Computed values

formula & symmetry & case & functional & remark & result & experimental value \\
\hline
Ta₂CoAl₃ & P6₃/mmc, No. 194 & - & EAM (force field) & doubtful: it relaxed to a cell whose proportions differ from the given one's by over 8%; without LO-TO splitting & highest phonon wavenumber at q = 0 (without LO–TO splitting) 449 1/cm & - \\
W₃Mo(1 0 0) surface & I4/mmm, No. 139 & 4.5 Å film & PBEsol & doubtful & density of states within about 0.2 eV of the Fermi energy 0.930 states/eV per atom & - \\
CuInTe₂(1 0 0) surface & Pmn2₁, No. 31 & 4.4 Å film & HSE06 & - & ionization energy 5.26 eV & - \\
Rh₂PdZn₃ & P4/mmm, No. 123 & - & PET-MAD-S 1.6 (machine-learned potential) & - & cell volume per atom 13.5 Å^3/atom & - \\
MgNbGa₂ & P4/mmm, No. 123 & neutral vacancy on the Mg sublattice (V_{Mg}), 32-atom cell & r2SCAN & - & density of states within about 0.4 eV of the Fermi energy 0.437 states/eV per atom & - \\
LiNbO₂ & P6₃/mmc, No. 194 & Li-site As (As_{Li}), 1 in 8 & LDA & - & net μ_spin per cell 2 μ_B; largest on-site spin moment 0.581 μ_B & - \\
ZrNi₂Si₂ & I4/mmm, No. 139 & Zr-site Ag (Ag_{Zr}), 1 in 5 & AM05 & - & density of states within about 0.4 eV of the Fermi energy 0.563 states/eV per atom & - \\
Sn₃S₄Se₂ & R3, No. 146 & - & MACE-MPA-0+D3(BJ) (machine-learned potential) & - & heat of formation -0.50 eV/atom & - \\
BaSiF₆(112̄0) surface & R3̄m, No. 166 & 3.6 Å film & HSE06 & - & surface formation energy 0.28 J/m2 & - \\
PuCu2Si2 & I4/mmm & (100) surface, 5.9 Å film & PBEsol & not the ground state & surface formation energy 1.86 J/m2 & - \\
Ta₄V₃Rh & P4/mmm, No. 123 & vanadium-site Fe (Fe_{V}) (site 3 of 3), 1 in 12 & PBEsol & - & substitution energy -0.37 eV & - \\
CsPbCO₃F & P6̄m2, No. 187 & - & rev-vdW-DF2 & - & computed maximum gap around the Fermi energy 3.456 eV; computed energy gap between occupied and unoccupied states 3.456 eV & optical gap = 4.15 eV (at an unstated temperature, by UV-visible diffuse reflectance) \\
Sr2Mg6Sn3 & P31m & neutral Mg-on-Sn antisite, 33-atom cell & r2SCAN & - & density of states within about 0.4 eV of the Fermi energy 0.341 states/eV per atom & - \\
Al₅P₄Sb & Cm, No. 8 & neutral vacancy on the P sublattice (V_{P}) (site 3 of 4), 50-atom cell & HSE06 & doubtful: two programs disagree under PBEsol & net μ_spin per cell 1 μ_B & - \\
Zr6TiC7 & C2/m & Hf substituting for Zr (site 1 of 3), 1 in 18 & N12 & - & density of states within about 0.4 eV of the Fermi energy 0.175 states/eV per atom & - \\
Sc₂PtSn(1 1 0) surface & P4/mmm, No. 123 & 6.9 Å film & r2SCAN & - & surface formation energy 0.92 J/m2 & - \\
CsRbBi2S4 & C2 & - & mBEEF & - & electron band mass 0.62 mₑ & - \\
ScNi₈Au₃ & R3m, No. 160 & neutral vacancy on the Ni sublattice (V_{Ni}) (site 1 of 4), 36-atom cell, from the pure elements & PET-OMat-S (machine-learned potential) & - & formation energy 0.70 eV & - \\
Ta4N5 & I4/m & Se substituting for N (5-fold site), 1 in 20 & PBEsol & - & substitution energy 4.09 eV & - \\
ZnCdSn₂Sb₄ & I4̄, No. 82 & - & PBEsol & - & computed band gap 0.00 eV & - \\
VMo₇ & P4/mmm, No. 123 & - & LDA & - & density of states within about 0.4 eV of the Fermi energy 0.587 states/eV per atom & - \\
TaNbO₅(0 1 0) surface & P2₁/m, No. 11 & 9.6 Å film & SCAN & - & CBM depth below vacuum 4.06 eV & - \\
PdF₄ & - & film with its surfaces parallel to the (100) planes, about 12 Å thick & r2SCAN & - & ionization energy 9.04 eV & - \\
InAuCuBi & P3m1, No. 156 & - & HSE06 & - & computed band gap 0.00 eV & - \\
LaPt₄CuGa₂(112̄0) surface & R3̄m, No. 166 & 8.5 Å film & PET-OMat-S (machine-learned potential) & - & surface formation energy 1.14 J/m2 & - \\
Fe2P-type Pt₂Ge & P6̄2m, No. 189 & - & HSE06 & - & density of states within about 0.4 eV of the Fermi energy 0.171 states/eV per atom & - \\
BaRhPtIn₂(1 0 0) surface & P4/nmm, No. 129 & 7.0 Å film & HSE06 & - & density of states within about 0.2 eV of the Fermi energy 0.367 states/eV per atom & - \\
spinel Ni₂GeO₄ & - & Ge-site B (B_{Ge}), 1 in 4 & LDA & - & net μ_spin per cell 17 μ_B; largest on-site spin moment 1.563 μ_B & - \\
VNi₂Al(1 1 0) surface & Fm3̄m, No. 225 & 8.1 Å film & LDA & - & density of states within about 0.2 eV of the Fermi energy 1.055 states/eV per atom & - \\
USiS(1 0 0) surface & P4/nmm, No. 129 & 7.4 Å film & LDA & - & net magnetization 0.60 Bohr magnetons per atom & - \\
Pt₃Cu₂(101̄0) surface & P3̄m1, No. 164 & 9.4 Å film & r2SCAN & - & mean NN distance 2.565 Å; film thickness (nucleus to nucleus) 8.456 Å; smallest interatomic separation 2.479 Å & - \\
Ca₂Co₄Ge₃P & P4mm, No. 99 & neutral Ge antisite on the P site (Ge_{P}), 40-atom cell & PBEsol+DMFT & - & maximum long-time d-shell magnetic moment in the paramagnetic phase 0.244 μ_B; largest instantaneous d-shell moment m_inst 1.383 μ_B & - \\